Computed values

With r2SCAN, we obtain for Os1 S1 Te1(110) surface [P213] a surface energy of 1.3 J m⁻².
Calculations on Bi2 C6 In3 Ta1 Zr6 [P3m1] with r2SCAN+rVV10 yield a Wulff shape elongation of 1, a fraction of the Wulff shape covered by the predominant {hkl} family of 81 % and a Wulff-averaged surface energy of 0.54 J m⁻².
With r2SCAN, we obtain for a hydrogen interstitial in C2 Ti1 V1 [I41/amd] (remark: in a cell of 16 atoms) a binding energy of an extra hydrogen atom to the host lattice of -1.40 eV and a ΔV_rel(H_i) of 3.6 Å3.
With r2SCAN, we obtain for As2 Co2 La1 [I4/mmm] a magnetic moment of 0.4 μ_B/atom. Measurements on As2 Co2 La1 (I4/mmm) find a saturation moment per atom of 0.2 μB (single crystal, 2 K, magnetization against field).
Calculations on Cu1 Ga15 Ni16 [Fm-3m] with r2SCAN yield a ρ of 8.97 g/cm^3, an energy relative to competing phases of 34 meV per atom, a cohesion energy of 4.13 eV atom⁻¹ and a DOS at EF of 0.43 per eV per atom.
With HSE06, we obtain for N3 Ta1 Zn2 [Cmc21] a calculated Eg^dir of 3.55 eV and a calculated band-gap energy (incl. SOC) of 3.46 eV. Experiment gives N3 Ta1 Zn2 (alloy, P63mc) a band gap of 2.4 eV (film, UV-Vis absorption).
With r2SCAN, we obtain for Al7 Cu24 Te1(110) surface [Pm-3m] a work function φ of 4.3 eV.
Calculations on ordered Ga0.5Al1.5O3(112) surface [Pna21] with r2SCAN yield a surface energy of 1.7 J m⁻².